PBE run on monoclinic Ti2BiSbO6 (space group Cm) finished: mean bond length between the Ti site and its 6 nearest neighbours = 2.156 Å
PBEsol run on orthorhombic Cu2GeSe3 (space group Imm2), (001)-plane biaxial strain: -0.5% finished: mean atomic volume = 21.0 Å³/atom [measured: unstrained Cu2GeSe3 (Cc): volume = 21.48 Å³/atom (293 K, diffraction)]
PBE run on monoclinic MnEr2S4 (space group P21) (remark: 4f levels left out) finished: calculated band gap on the k-point mesh, which may exceed the true gap (0 if below 0.1 eV) = 0.73 eV
PBE run on trigonal GeSi5C6 (space group P3m1), (0001)-plane biaxial strain: -1.5% finished: frequency of the lowest Γ-point optical mode (negative values denote imaginary frequencies) = 116.0 cm-1
HSE06@PBE run on CdZn3O4 (space group Amm2) finished: calculated energy band gap = 1.94 eV [measured: CdZn3O4 (alloy, P63mc): band gap = 2.46 eV (film, near-band-edge luminescence)]
LDA (VWN) run on Pb4S2SeTe (space group Pm), +0.75% biaxial strain in the (100) plane (remark: doubtful: the gap is so narrow that the bands may be inverted) finished: hole effective mass (harmonic mean over directions) = 0.256 mₑ
PBE run on hexagonal ordered Hf0.5Ti0.5N (space group P-6m2) finished: mean atomic volume = 10.7 Å³/atom
SevenNet-l3i5 (machine-learned potential) run on monoclinic Fe2WB3 (space group C2/m) finished: formation energy = -0.35 eV/atom
PBEsol run on Pb3GeSn2 (space group Imm2) finished: formation energy = 0.23 eV/atom
TPSS run on Mo3W5N8 (space group C2/m), +1.2% uniaxial strain along [001] finished: mean atomic volume = 10.2 Å³/atom
MACE-MPA-0 (machine-learned potential) run on tetragonal ordered Si0.75Sn0.25 (space group P-4m2), (001)-plane biaxial strain: +1.6% finished: mean atomic volume = 24.3 Å³/atom
revPBE run on trigonal ordered Sc0.25Ga0.25Al0.5N (space group P3m1) finished: hole effective mass (harmonic mean over directions) = 0.719 mₑ